Calculated properties

Formula & Symmetry & System & Theory & Result & experimental value \\
\hline
tetragonal AgZn$_{2}$AlS$_{4}$ & I$\bar{4}$2m & - & r2SCAN & length of lattice vector a 5.538 Å; lattice constant c 10.63 Å; volumetric mass density 4.012 g/cc; mean nearest-neighbour (NN) spacing 2.314 Å; average distance between S and its 4 nearest neighbours 2.370 Å & - \\
hexagonal YScNi$_{4}$Ga$_{2}$ & P$\bar{6}$m2 & - & r2SCAN & length of lattice vector a 4.081 Å; lattice constant c 8.461 Å; volumetric mass density 6.913 g/cc; mean nearest-neighbour (NN) spacing 2.494 Å & - \\
tetragonal ordered Cs$_{0.25}$K$_{0.75}$H & I4/mmm & - & r2SCAN & length of lattice vector a 5.916 Å; lattice constant c 11.66 Å; volumetric mass density 2.068 g/cc; mean nearest-neighbour (NN) spacing 2.847 Å; minimum first-shell distance around Cs 2.958 Å; first-shell Cs bond distance (max.) 3.114 Å & - \\
BiVO4 & C2 & - & HSE06 & length of lattice vector a 7.842 Å; b-axis lattice constant 5.684 Å; lattice constant c 5.313 Å; volumetric mass density 5.475 g/cc; mean nearest-neighbour (NN) spacing 1.769 Å; lattice angle β of the conventional cell 123.9 deg & BiVO4 (pucherite, Pbcn): density = 6.63 g/cm³ (calculated from unit cell, X-ray) \\
orthorhombic LaPd$_{4}$Zn & Cmmm & -4.5% (100) biaxial strain & r2SCAN & length of lattice vector a 5.865 Å; b-axis lattice constant 8.353 Å; lattice constant c 4.265 Å; volumetric mass density 10.01 g/cc; mean nearest-neighbour (NN) spacing 2.586 Å; minimum first-shell distance around Zn 2.537 Å & - \\
La3PdAl3Si2 & P-62m & - & r2SCAN & length of lattice vector a 7.217 Å; lattice constant c 4.452 Å; volumetric mass density 5.460 g/cc; mean nearest-neighbour (NN) spacing 2.865 Å & - \\
rhombohedral YTlSe$_{2}$ & R$\bar{3}$m & - & r2SCAN & length of lattice vector a 4.170 Å; lattice constant c 23.23 Å; volumetric mass density 6.426 g/cc; mean nearest-neighbour (NN) spacing 2.991 Å & a = 4.2, c = 23.26 Å (α-NaFeO2 type); YTlSe2 (monoclinic): density = 6.34 g/cm³ (X-ray) \\
tetragonal K$_{2}$BeO$_{2}$ & I4/mmm & - & HSE06 & length of lattice vector a 3.917 Å; lattice constant c 12.06 Å; volumetric mass density 2.138 g/cc; mean nearest-neighbour (NN) spacing 1.932 Å & - \\
orthorhombic MgLiVO$_{4}$ & Cmcm & external pressure of 10 GPa & HSE06 & length of lattice vector a 5.475 Å; b-axis lattice constant 8.364 Å; lattice constant c 6.037 Å; volumetric mass density 3.512 g/cc; mean nearest-neighbour (NN) spacing 1.755 Å; minimum first-shell distance around V 1.656 Å & MgLiVO4 (Cmcm): a = 5.628, b = 8.612, c = 6.238 Å (293 K, diffraction, on the paper's own axes) \\
rhombohedral LaYSeS & R3m & - & r2SCAN & length of lattice vector a 4.080 Å; lattice constant c 20.56 Å; volumetric mass density 5.695 g/cc; mean nearest-neighbour (NN) spacing 2.831 Å & - \\
rhombohedral Sc$_{2}$S$_{3}$ (scandium sesquisulfide) & R$\bar{3}$c & - & r2SCAN & length of lattice vector a 6.460 Å; lattice constant c 17.64 Å; volumetric mass density 2.909 g/cc; mean nearest-neighbour (NN) spacing 2.558 Å & Sc2S3 (orthorhombic, Fddd): density = 2.91 g/cm³ (298 K) \\
Cs2K2Mg4SbAs3 & I4mm & -1.5% biaxial strain in the (001) plane & HSE06 & length of lattice vector a 6.507 Å; lattice constant c 17.39 Å; volumetric mass density 3.554 g/cc; mean nearest-neighbour (NN) spacing 3.002 Å; minimum first-shell distance around Sb 2.869 Å; first-shell Sb bond distance (max.) 2.869 Å & - \\